* In2HfGeO7 (space group Cm): DFT-PBE calculated bandgap 2.5 eV
* LaLuO3 (space group P3m1): LAK (remark: doubtful: it includes the strain energy of another functional's geometry) formation energy per atom -3.8 eV atom⁻¹
* Pb6C5Ge (space group P3m1): rev-vdW-DF2 density of states within about 0.4 eV of the Fermi energy 0.228 states/eV per atom
* Al4B3P7 (space group Cm), -0.5% (001) biaxial strain: DFT-PBE atomic volume 16 Å³/atom
* W2S3Te (space group P-3m1), P3m1 order with 5% unlike pairs: vdW-DF-cx (remark: doubtful: the gap is so narrow that the bands may be inverted) electron effective mass m* 0.86 m₀
* Mn3TeO6 (space group R-3), -1.5% (11-20) biaxial strain: PET-OMat-S (machine-learned potential) (remark: not the ground state) atomic volume 12 Å³/atom [experimental value: unstrained Mn3TeO6 (R-3): volume 12.11 Å³/atom (293 K, diffraction)]
* AlB3N4 (space group P-43m), +4.5% axial strain along [111] at fixed cross-section: DFT-PBE strain energy 26.75 meV/atom, uniaxial stress (tension positive) 25.21 GPa
* K4Cl3Br (space group Pmmm): HSE06@PBE calculated bandgap 6.0 eV
* GeC (space group P3m1): DFT-PBEsol calculated direct gap E_g,dir 3.110 eV
* AgInSTe (space group I212121), -1.5% uniaxial strain along [010]: PBE+D3 calculated bandgap 0.4 eV
* Fe3Li3Se4 (space group Cm), -4.5% (001) biaxial strain, out-of-plane dimension fixed: DFT-PBEsol density of states within about 0.2 eV of the Fermi energy 0.710 states/eV per atom, spin polarization near E_F -14.72 %, largest local spin magnetic moment μ_spin 2.458 μ_B, strain energy 33.20 meV/atom, average of the two in-plane principal stresses (tension taken as positive) -7.406 GPa
* Re2RuPtSi2 (space group Pmn21), -0.8% (010) biaxial strain: DFT-PBEsol density of states within about 0.4 eV of the Fermi energy 0.535 states/eV per atom
* Pb2ZrTiO6 (space group Amm2), -0.75% biaxial strain in the (001) plane: PBE+U electron effective mass m* 0.33 m₀
* Ga4SeS3 (space group P3m1), +1% (0001) biaxial strain: PBE+D3(BJ) orientationally averaged effective hole mass (harmonic average) 0.338 m₀, strain energy 1.456 meV/atom, average of the two in-plane principal stresses (tension taken as positive) 1.216 GPa
* TiTa2NbRu4 (space group Cmmm), under an applied pressure of 16 GPa: DFT-PBE density of states within about 0.2 eV of the Fermi energy 0.854 states/eV per atom
* Na2RbBiI6 (space group Fm-3m): SevenNet-0 (machine-learned potential) speed of sound (longitudinal, polycrystalline) 2.961 km s⁻¹, aggregate shear-wave velocity V_S 1.423 km s⁻¹, elastic-constant Debye temperature T_D 126.8 K